DFT results

compound	symmetry	system	functional	remark	result	experiment
ZrS2	R-3m	-3% biaxial strain in the (0001) plane	rev-vdW-DF2	-	energy difference ΔE with respect to the unstrained lattice 21.45 meV per atom; direction-averaged in-plane stress σ_ip (positive for tension) -5.072 GPa	-
Cu3 O6 Sc1 Y2	C2/m, no. 12	-	DFT (PBEsol)	doubtful: it relaxed to a cell whose proportions differ from the given one's by over 8%	ε(0) 12.1	-
C4 Hf1 Nb2 Ta1	P3m1, no. 156	-	r2SCAN+rVV10	-	E_form -0.31 eV atom⁻¹	-
InGaTe3	Cmc21	-	PET-MAD-S 1.6+D3(BJ) (machine-learned potential)	-	mean atomic volume 31.8 A^3/atom	-
Fe	Fm3̄m, no. 225	at 2.5 GPa	PET-OMAD-S (machine-learned potential)	-	mean atomic volume 9.8 A^3/atom	Fe (Fm-3m) at ambient pressure: volume = 11.58 Å³/atom (diffraction)
Au3 S1 Se3 Ta1	R3m, no. 160	-	r2SCAN+D3(BJ)-ATM	without LO-TO splitting	ω_max(Γ) 363 1/cm	-
Sb2AsSe	C2/m	-	HSE12	-	mean atomic volume 24.8 A^3/atom	-
B1 PbSe	-	+0.5% biaxial strain in the (110) plane	r2SCAN+rVV10	-	lowest zone-center optical phonon frequency (negative if imaginary) 35.45 1/cm	-
Li4 P1 Rb2 Sb1	Pmm2, no. 25	-	PBEsol+D4	-	mean atomic volume 25.3 A^3/atom	-
Al1 Cu4 Ga1 S6	Cm, no. 8	-	r2SCAN+D4	-	mean atomic volume 17.9 A^3/atom	-
Al2 Sr1 Te4	P4/nbm, no. 125	-1% biaxial strain in the (110) plane	DFT-LDA	-	mean atomic volume 30.3 A^3/atom	-
Cd1 N1 Zr3	Pmmm, no. 47	-	MACE-MPA-0 (machine-learned potential)	-	lowest zone-center optical phonon frequency (negative if imaginary) 87.73 1/cm	-